Computed values

## NbW5Ta6 (Immm)
MACE-MPA-0 (machine-learned potential) results
average volume per atom: 17.3 Å3/atom

## WCaSrO5 (P1)
HSE06 results
E_f: -2.72 eV atom⁻¹

## Zn3Mg3S2Se4 (P3m1)
PET-OMat-S+D3(BJ) (machine-learned potential) results
average volume per atom: 23.1 Å3/atom

## MnPd8 (I4/mmm), spins ferromagnetic
r2SCAN results
remark: doubtful
E_f: -0.19 eV atom⁻¹

## Sn2Pb4S3Se3 (Cm), -1.5% (100) biaxial strain
HSE06 results
distance from Se to its farthest first-shell neighbor: 3.248 angstrom
strain perpendicular to the (100) plane: 1.595 %

## Sr4GeS5 (I4/m)
HSE06 results
E_f: -1.82 eV atom⁻¹

## Mo10B4AsP (I422), -1% [100] uniaxial strain
HSE06 results
calculated Eg: 0.00 eV

## Cr5CuSe8 (F-43m), +2.4% (001) biaxial strain
PBEsol results
average volume per atom: 19.9 Å3/atom

## Mo2VTiN2 (Amm2)
MACE-MPA-0 (machine-learned potential) results
average volume per atom: 11.9 Å3/atom

## MoNbSe4 (P-3m1), -2% [11-20] uniaxial strain
r2SCAN+D3(BJ) results
average volume per atom: 21.0 Å3/atom

## Ni2Ru3Mo (Amm2), -2% [100] uniaxial strain
rev-vdW-DF2 results
average volume per atom: 13.0 Å3/atom

## BiIn2As (P-4m2)
LDA results
arithmetic mean of the Voigt and Reuss shear moduli: 18.67 GPa
VRH Young's modulus: 49.51 GPa
C11: 75.43 GPa
C12: 28.43 GPa
C13: 38.42 GPa
C33: 65.99 GPa

## Co4FeTi (F-43m)
LDA results
total magnetic moment per atom: 1.13 μB per atom

## AlPdMg2 (P4/mmm)
MACE-MPA-0 (machine-learned potential) results
average volume per atom: 17.3 Å3/atom

## CTe2 (carbon ditelluride) (Pa-3)
rVV10 results
average volume per atom: 34.8 Å3/atom

## V3Se (I-42m)
HSE06 results
calculated Eg: 0.00 eV

## PdSe (palladium(II) selenide) (R-3m)
vdW-DF2 results
E_f: -0.18 eV atom⁻¹

## Ag2RuO2F4 (C2/m), under biaxial strain of -3% in the (010) plane, other dimensions fixed
r2SCAN results
calculated Eg: 0.88 eV

## MoCr3Al2C2 (P3m1), +1% biaxial strain in the (10-10) plane, other dimensions held
PET-OMat-S (machine-learned potential) results
strain energy Es: 2.955 meV atom⁻¹
direction-averaged in-plane stress σip (positive for tension): 3.949 GPa

## Fe3Se4 (triiron tetraselenide) (Fd-3m)
HSE06 results
remark: not the ground state
calculated Eg: 0.00 eV
measured: Fe3Se4 (C2/m): band gap 0 eV (metallic, no gap)

## In6AsP5 (P31m)
PBEsol results
average volume per atom: 25.8 Å3/atom

## NiCrY2Ge4 (Amm2)
LDA results
remark: not the ground state
electronic density of states near the Fermi level (within about 0.2 eV): 0.665 states/eV per atom
spin polarisation near the Fermi level: -26.82 %
largest on-site spin moment: 2.380 μ_B

## GaAgP2SeS5 (P1)
r2SCAN+D3(BJ) results
effective mass of electrons: 0.35 m_0

## Ni3Pt4Cu (I4/mmm)
PBEsol results
C13: 199.8 GPa
C33: 295.1 GPa
C44: 125.7 GPa
largest on-site spin moment: 0.705 μ_B
ν (Hill average): 0.328
isotropic aggregate VP: 4.747 km/s

## Cu3AsS4 (P-43m), +3% uniaxial strain along [001], other dimensions held
r2SCAN results
avg. NN distance rNN: 2.295 angstrom
shortest S nearest-neighbour distance: 2.289 angstrom
distance from S to its farthest first-shell neighbor: 2.319 angstrom

## Ni3Ti3Si2Ge (P-6)
r2SCAN results
average volume per atom: 13.2 Å3/atom

## OsBa3Sb2O6 (P-3m1)
r2SCAN results
calculated Eg: 0.00 eV

## C7H6N2 (P2_1), at a pressure of 0.5 GPa
r2SCAN+D3(BJ) results
effective mass of electrons: 2.76 m_0

## Cu4AgNb (F-43m)
LDA results
E_f: 0.06 eV atom⁻¹

## NaC (sodium carbide) (Immm)
LAK results
remark: doubtful: it includes the strain energy of another functional's geometry
E_f: 0.01 eV atom⁻¹
measured: Na2C2 (I41/acd): formation enthalpy 17.16 kJ/mol (298 K)

## Hf2CAs (P63/mmc), -1% biaxial strain in the (0001) plane
r2SCAN results
strain perpendicular to the (0001) plane: 0.680 %

## C16H4Cl4N4 (P-1), -0.5% (010) biaxial strain
r2SCAN+D3(BJ) results
remark: doubtful
harmonic mean of the directional hole effective masses: 1.266 m_0